Pt₃Zn₂Ga(100) surface (Pmmm) by r2SCAN+rVV10 → WF 4.58 eV
HgAlSi₅As₃ (P1) by r2SCAN+rVV10 → average volume per atom 22.0 Å3/atom
Na₂TlW₂Mo₂O₁₂ (Cm) by r2SCAN → formation energy from the elements -2.07 eV per atom
GaSiTe₂ (P3m1) by r2SCAN+D4 → calculated density 5.01 g/cm^3, ΔE vs. competing phases 309 meV atom⁻¹, N(EF) 0.49 per eV per atom
(C2H6)(CH4)(AsClF2)·2HF (P1) by r2SCAN+rVV10 → formation energy from the elements -0.79 eV per atom
LaN (Fm3̄m), temperature: 300 by Boltzmann equation in PET-MAD, on a structure that the potential relaxed and DFT didn't → off-diagonal share of the lattice thermal conductivity at 300 K in an MLIP-based BTE calculation 2.00 %, τ_4ph⁻¹/τ_tot⁻¹ for heat-carrying phonons at T = 300 K (machine-learned potential, Boltzmann equation) 13.0 %, Λ50 at 300 K (phonon BTE, MLIP) 13.8 nm, lattice contribution to the a-axis thermal conductivity at 300 K (MLFF + BTE) 8.11 W/m·K, κph,b (300 K, MLIP + BTE) 8.11 W/m·K, c-axis phonon thermal conductivity κph at T = 300 K (Boltzmann transport equation, MLFF) 8.11 W/m·K
HfTi2Nb4Mo (C2/m), (100) surface by r2SCAN → surface energy σ 2.18 J/m²
ScS (P-6m2), spin-orbit: if heavy by linear response in r2SCAN → λep 0.53 [expt.: ScS (rocksalt, Fm-3m): electron–phonon coupling constant 0.61 (ceramic, by McMillan's formula, specific heat with McMillan formula)]
Ni3Hf7S14 (P-3) by r2SCAN → formation energy from the elements -1.55 eV per atom
Zr4CoNi (I422) by r2SCAN → total magnetic moment per atom 0.00 μ_B/atom
Nd₄TaN₅(100) surface (C2/m) by r2SCAN → WF 3.00 eV
Zn₃CoS₄ (P4̄3m) by r2SCAN → formation energy from the elements -0.85 eV per atom
La3Ti2Ge4N11 (Pc), (201) surface by r2SCAN (remark: may be polar) → surface energy σ 1.45 J/m²
WOF₃ (P2₁2₁2₁) by r2SCAN+U → formation energy from the elements -2.60 eV per atom
ordered Cd₀.₅Zn₀.₅As (Pca2₁), carriers: holes by HSE06 with spin-orbit coupling where it matters, at 300 K → density of states effective mass of holes calculated with the HSE06 hybrid functional 0.40 m₀
Na4F (R-3m), spin-orbit: if heavy by phonons alone in r2SCAN, at 300 K → intrinsic (phonon-limited) resistivity ρe-ph at T = 300 K (r²SCAN plus SOC correction, if any) 4.69 μΩ-cm, r2SCAN electron mean free path at 300 K, including any spin-orbit correction 41.1 nm
ordered InAs₀.₅P₀.₅ (P4̄m2) by r2SCAN+rVV10 → total magnetic moment per atom 0.00 μ_B/atom
Ta₃Ru₂ (R3̄m) by r2SCAN → calculated density 15.39 g/cm^3, cohesive energy per atom 7.64 eV per atom, N(EF) 0.711 per eV per atom
Ag₂AlO₂ (R3̄m) by r2SCAN → total magnetic moment per atom 0.00 μ_B/atom
YMgGe (P-62m) by r2SCAN → theoretical bandgap energy 0.00 eV
BiInN2 (Pnma) by r2SCAN+rVV10 → modulus of rigidity 45 GPa, Young's modulus (Y) 109 GPa
Mn₆Sb₂S₉ (P3̄1m) by PBEsol, on the structure from r2SCAN+rVV10, of the electrons alone, at long wavelengths → PBEsol refractive index 4.179, PBEsol birefringence 0.049
ScTi₂Ru₃ (P4/mmm) by r2SCAN → calculated density 8.18 g/cm^3, ΔE vs. competing phases -4 meV atom⁻¹, cohesive energy per atom 6.15 eV per atom, N(EF) 0.31 per eV per atom
Li₃LuAt₆ (P312) by r2SCAN+rVV10 → total magnetic moment per atom 0.00 μ_B/atom
LaMg₂NbN₄ (Pnma) by DD-RSH-CAM with spin-orbit coupling → theoretical DD-RSH-CAM minimum direct gap minus fundamental gap 0.10 eV
BeV₂O₆ (C2) by r2SCAN+U → modulus of rigidity 22 GPa, Young's modulus (Y) 47 GPa
Mg₄In (I4/m) by isotropic Eliashberg theory in r2SCAN → Tc (isotropic Migdal–Eliashberg) 0.0 K
Sn5Te7 (C2/m) by r2SCAN+rVV10 → formation energy from the elements -0.20 eV per atom
CoAlO₃ (R3̄) by r2SCAN → calculated density 5.22 g/cm^3, ΔE vs. competing phases 49 meV atom⁻¹, cohesive energy per atom 5.64 eV per atom
Sb₂TeSe₂ (Pnma) by HSE06 → theoretical bandgap energy 1.00 eV
K₂Li₂Ba₄Ag₄Po₃Te₉ (P1) by r2SCAN+rVV10 → calculated density 6.28 g/cm^3, ΔE vs. competing phases -7 meV atom⁻¹, cohesive energy per atom 3.44 eV per atom
MnTi₂O₄ (Pnnm) by r2SCAN → compression modulus 176 GPa